Calculated properties

Sn5ZnSSe5 (space group Pm) by PBE → V/N 29.4 Å^3/atom
barium iron niobate (space group P4/mmm), pressure: 7.5 GPa by HSEsol → total magnetic moment per atom 0.49 Bohr magnetons per atom
Cu3Pd5 (space group I4/mmm), using the Cu3Ni5 cell parameters by r²SCAN → calculated E_gap 0.00 eV
ordered Sc0.8In0.2N (space group I4/m), biaxially strained by -2.4% in the (100) plane by PET-OMat-S+D3(BJ) (machine-learned potential) → V/N 11.1 Å^3/atom
Ni2Cu5 (space group C2/m), biaxially strained by -1% in the (001) plane by PBE → distance from nickel to the furthest atom in its first coordination sphere 2.571 Å, strain component in the direction normal to (001) 1.093 %
Zn2HfSnO6 (space group R3) by MACE-MPA-0 (machine-learned potential) → shear modulus (VRH average) 78.88 GPa, Young's modulus (Voigt–Reuss–Hill average) 197.1 GPa, elastic stiffness c11 277.2 GPa, elastic stiffness c12 107.5 GPa, elastic stiffness c13 70.36 GPa, elastic stiffness c33 173.9 GPa
IrCu (space group P4/mmm) by PET-OMat-S (machine-learned potential) → B0 217 GPa
Be2BiI (space group P3m1) by PBE+D3(BJ) → minimum optical phonon frequency ω_min at the Γ point (imaginary modes negative) 36.69 cm^-1
ordered CdS0.5Se0.5 (space group P4/mmm), uniaxially strained by +1.6% along [001] by r2SCAN+D4 → minimum optical phonon frequency ω_min at the Γ point (imaginary modes negative) 41.83 cm^-1
K2Na2H4SeS3 (space group Cm) by PBE → calculated smallest direct gap 2.758 eV
ordered CuIn0.5Ga0.5O2 (space group P-3m1), uniaxially strained by +1.5% along [0001] by SCAN → calculated smallest direct gap 1.363 eV
SnPbSi (space group Cm) by revTPSS → electronic density of states near the Fermi level (within about 0.2 eV) 0.121 states/eV per atom
PtNi5 (space group P2/m) by MEAM (force field) (remark: without LO-TO splitting) → highest Γ-point phonon frequency 289 cm^-1
tetragonal silicon disulfide, biaxially strained by -0.75% in the (001) plane by LDA → static dielectric constant 8.2
vanadium carbide (space group P-6m2), biaxially strained by -1% in the (0001) plane by PBE → electronic density of states near the Fermi level (within about 0.2 eV) 0.803 states/eV per atom, mean magnitude of the group velocity on the Fermi surface 2.703 10⁵ m/s, spin polarization near the Fermi level -13.15 %, maximum local spin moment 0.435 μ_B
Ba2SrTi3O9 (space group Cmmm), -2.4% uniaxial strain along [010] by PBE → V/N 12.6 Å^3/atom
VSnSe4, 2D sheet by PBE → total magnetic moment per atom 0.13 Bohr magnetons per atom
AgAl (space group P-6m2), uniaxially strained by +1.6% along [0001] by LDA → electronic density of states near the Fermi level (within about 0.2 eV) 0.270 states/eV per atom, mean magnitude of the group velocity on the Fermi surface 9.732 10⁵ m/s
Ga2BiSb3Te9, 2D sheet by PBEsol (remark: doubtful) → electron affinity 4.76 eV
LuCo2F8 (space group I-42m) by PBE+U → E_form -3.03 eV atom⁻¹
YGaN2 (space group P3m1) by PBE → calculated smallest direct gap 1.009 eV
rhombohedral tungsten disulfide, biaxially strained by -1.5% in the (0001) plane by PET-OMAD-S+D3(BJ) (machine-learned potential) → V/N 16.1 Å^3/atom [experimental value: unstrained WS2 (R3m): volume 17.74 Å³/atom (diffraction)]
scandium aluminate (space group C2/m), biaxially strained by +4.5% in the (001) plane, cell otherwise fixed by LDA (remark: doubtful) → CBM effective mass 1.60 mₑ
Cr3FeO6 (space group R3) by MACE-MPA-0 (machine-learned potential) → elastic stiffness c44 86.68 GPa, isotropic Poisson ratio (VRH) 0.256, polycrystalline P-wave velocity 6.965 km/s, polycrystalline shear wave velocity 3.989 km/s, Debye temperature from elastic wave velocities 606.1 K
platinum (space group Fm-3m) by r²SCAN → elastic stiffness c44 56.99 GPa, isotropic Poisson ratio (VRH) 0.412, polycrystalline P-wave velocity 4.024 km/s, polycrystalline shear wave velocity 1.556 km/s, Debye temperature from elastic wave velocities 211.4 K [experimental value: C44 76.5 GPa (fcc), Poisson's ratio 0.377, longitudinal speed of sound 4.08 km/s (ultrasonic), transverse speed of sound 1730 m/s (293 K), Debye temperature 225 K (fcc, 298 K)]
Mg2ZnO3 (space group P-3m1), +1% biaxial strain in the (0001) plane by PBEsol → calculated E_gap 2.19 eV
In5GaAs5Sb (space group P3m1) by PBEsol → elastic stiffness c44 20.99 GPa, isotropic Poisson ratio (VRH) 0.296, empirically estimated Vickers hardness 3.839 GPa, polycrystalline P-wave velocity 3.965 km/s, polycrystalline shear wave velocity 2.135 km/s, Debye temperature from elastic wave velocities 232.9 K
InB3N4 (space group C2/m) by LDA → calculated E_gap 0.00 eV
TiNbC2 (space group R-3m) by PBE (remark: doubtful: it includes the strain energy of another functional's geometry) → E_form -0.78 eV atom⁻¹
RuPtPdNi (space group Pmmm), on the lattice of FePtPdNi by optB86b-vdW → electronic density of states near the Fermi level (within about 0.2 eV) 1.542 states/eV per atom, mean magnitude of the group velocity on the Fermi surface 2.825 10⁵ m/s, maximum local spin moment 0.000 μ_B
ordered Mo0.5W0.5SSe (space group P-6m2) by r2SCAN+rVV10 → CBM effective mass 0.49 mₑ
Si8C7Ge (space group Pm), biaxially strained by -1% in the (100) plane by PBEsol → V/N 11.2 Å^3/atom